PBEsol predicts that ZrN [Immm] has a volume of 11.8 Å³/atom. In experiments on ZrN (Fm-3m), the volume is 11.99 Å³/atom (diffraction).

PBEsol gives the C54 TiSi<sub>2</sub> (001) surface (4.2 Å film) a density of states within about 0.2 eV of the Fermi level of 0.749 states/eV per atom.

optB88-vdW predicts that a N atom occupying a S lattice site (N<sub>S</sub>) (next to 3 Ta) in ordered Ta<sub>0.5</sub>Nb<sub>0.5</sub>S<sub>2</sub> [#187] (1 in 16) (remark: doubtful) has a density of states within about 0.4 eV of the Fermi level of 0.663 states/eV per atom.

r2SCAN gives the ordered Hf<sub>0.5</sub>Zr<sub>0.5</sub>O<sub>2</sub> (110) surface [#88] (5.4 Å film) a mean distance to the nearest neighbour of 2.057 Å, a distance between the film's outermost nuclei of 4.679 Å and a shortest distance between two atoms of 1.956 Å.

PBE gives the W<sub>2</sub>Mo<sub>5</sub> (001) surface [#12] (10.3 Å film) a density of states within about 0.2 eV of the Fermi level of 0.866 states/eV per atom.

PBEsol predicts that the ordered Zr<sub>0.5</sub>Ti<sub>0.5</sub>Si<sub>2</sub> (110) surface [#22] (8.5 Å film) has a mean distance to the nearest neighbour of 2.539 Å, a distance between the film's outermost nuclei of 7.584 Å and a shortest distance between two atoms of 2.458 Å.

rSCAN predicts that the ordered Hf<sub>0.5</sub>Ti<sub>0.5</sub>O<sub>2</sub> (010) surface [#18] (10.1 Å film) has an electron affinity of 3.94 eV.

HSE06@PBE predicts that the 4H-ZnS (11-20) surface (5.7 Å film) has a computed smallest direct gap of 3.883 eV. Experimentally, bulk ZnS (4H, P63mc) has a band gap of 3.85 eV.

r2SCAN predicts that a sheet of LuTlAsCl [R3m] (4 layers) (remark: doubtful) has an electron affinity of 5.04 eV.

PBEsol predicts that a 2D sheet of TiZr<sub>2</sub>S<sub>6</sub> has an energy of formation of -1.49 eV/atom.

SevenNet-l3i5 (machine-learned potential) predicts that MnZnOTe [P3m1] has a shear modulus (Hill average) of 14.09 GPa, a Young's modulus (Hill average) of 38.55 GPa, an elastic constant C11 of 72.53 GPa, an elastic constant C12 of 43.33 GPa, an elastic constant C13 of 33.36 GPa and an elastic constant C33 of 73.29 GPa.

PBE predicts that the Nb<sub>2</sub>C (10-10) surface [#164] (13.6 Å film) has a surface energy of 3.06 J/m2.

PBE predicts that a neutral P interstitial in InAl2P3 [P3m1] (24-atom cell) (remark: doubtful: the moment doesn't fit the electron count, so bands are partly filled on this k-mesh) has a computed widest gap near the Fermi level of 0.250 eV and a computed gap between filled and empty levels of 0.000 eV.

PBE predicts that a neutral Zn monovacancy (V<sub>Zn</sub>) in ZnInAlO<sub>4</sub> [#160] (49-atom cell) has a mean outward shift of the defect site's first shell of neighbours of 0.137 Å and a largest shift of a host atom of 0.158 Å.

PBE gives an Ir atom occupying a Ru lattice site (Ir<sub>Ru</sub>) in TaRuSb [#216] (1 in 8) (remark: doubtful: it includes the strain energy of another functional's geometry) a substitution energy of 0.31 eV.

r2SCAN gives ordered InP<sub>0.2</sub>As<sub>0.8</sub> [#119] (remark: doubtful: so small a gap may close between the k-points) a computed band gap of 0.05 eV.

PBEsol gives S substituting for Se in Sn2SeTe [R-3m] (1 in 7) a lattice constant a of 4.312 Å, a lattice constant c of 21.16 Å, a mean distance from the doped site to its 6 nearest neighbours of 2.919 Å and a change in volume per atom of -0.715 %.

PBE predicts that the (100) surface of SnSi3 [Pmma] (7.9 Å film, hydrogen-capped) has a computed smallest direct gap of 0.950 eV.

PBEsol gives CeB6 [Pm-3m] a volume of 9.8 Å³/atom. In the lab, CeB6 (Pm-3m) shows a volume of 10.11 Å³/atom (100 K, diffraction).

PBE gives CuRh<sub>3</sub> [#221] an energy of formation of 0.10 eV/atom.

PBEsol predicts that a neutral Ca monovacancy (V<sub>Ca</sub>) in Na<sub>2</sub>CaOF<sub>2</sub> [#123] (24-atom cell, from the pure elements) (remark: doubtful: it includes the strain energy of another functional's geometry) has a defect formation energy of 8.99 eV.

PBEsol predicts that the wurtzite Si<sub>0.5</sub>Ge<sub>0.5</sub> (10-10) surface (6.8 Å film, hydrogen-capped) has an electron affinity of 3.54 eV.

r2SCAN predicts that a neutral Ni monovacancy (V<sub>Ni</sub>) in L12 Ni<sub>3</sub>Pt (32-atom cell, Pt-rich) (remark: doubtful: it includes the strain energy of another functional's geometry) has a defect formation energy of 1.31 eV.

LDA predicts that a Cd atom occupying an In lattice site (Cd<sub>In</sub>) in InAl<sub>2</sub>N<sub>3</sub> [#36] (1 in 6) has a net spin moment of the cell of 1 μB and a largest spin moment on one atom of 0.274 μB.